{"formula": "Hf4TiS6Se4", "sg": "P3m1", "case": "+1% axial strain in the [1-100] direction", "xc": "HSE06+D3(BJ)", "calculated minimum direct band gap [eV]": 0.942, "elastic strain energy [meV per atom]": 0.934, "tension-positive uniaxial stress [GPa]": 1.385}
{"formula": "fluorine", "sg": "P63/m", "case": "at p = 2 GPa", "xc": "GW (G0W0@PBEsol)", "calculated minimum direct band gap [eV]": 10.29}
{"formula": "ZrGe2C3", "sg": "Imm2", "xc": "PBE0-1/3", "calculated minimum direct band gap [eV]": 2.767}
{"formula": "NaBe4P3", "sg": "R-3m", "xc": "r2SCAN", "calculated minimum direct band gap [eV]": 2.385}
{"formula": "Ca3PBrI2", "sg": "Pm", "case": "in the unit cell of Cd3PBrI2", "xc": "HSE06", "calculated minimum direct band gap [eV]": 2.838}
{"formula": "In2GaP2As", "sg": "Cm", "xc": "HSE06", "calculated minimum direct band gap [eV]": 1.174, "direction-averaged hole mass mh (harmonic mean) [m0]": 0.166}
{"formula": "ilmenite-type zinc metatitanate", "sg": "R-3", "case": "+0.75% axial strain in the [0001] direction", "lab value": "unstrained ZnTiO3 (R-3): band gap 3.1 eV", "xc": "r2SCAN", "calculated minimum direct band gap [eV]": 3.502}
{"formula": "rock-salt tin telluride", "case": "under biaxial strain of -1% in the (111) plane", "lab value": "unstrained SnTe (Fm-3m): band gap 0.18 eV", "xc": "PBEsol+SOC", "remark": "doubtful: the gap is so narrow that the bands may be crossed or inverted", "calculated minimum direct band gap [eV]": 0.251}
{"formula": "stannite copper zinc germanium selenide", "sg": "I-42m", "case": "+2% biaxial strain in (001), no Poisson relaxation", "lab value": "unstrained Cu2ZnGeSe4 (I-4): band gap 1.38 eV (powder, diffuse reflectance)", "xc": "HISS", "calculated minimum direct band gap [eV]": 1.285, "elastic strain energy [meV per atom]": 7.837, "average of the two in-plane principal stresses (tension taken as positive) [GPa]": 2.758}
{"formula": "CuBiHfS4", "sg": "Imma", "xc": "r2SCAN", "calculated minimum direct band gap [eV]": 0.796}
{"formula": "SnGe3Se2Te2", "sg": "Cm", "xc": "HSE06", "calculated minimum direct band gap [eV]": 0.800, "direction-averaged hole mass mh (harmonic mean) [m0]": 0.207}
{"formula": "AuLiF6", "sg": "R-3", "case": "in the unit cell of AuAgF6", "xc": "r²SCAN+SOC", "calculated minimum direct band gap [eV]": 2.432}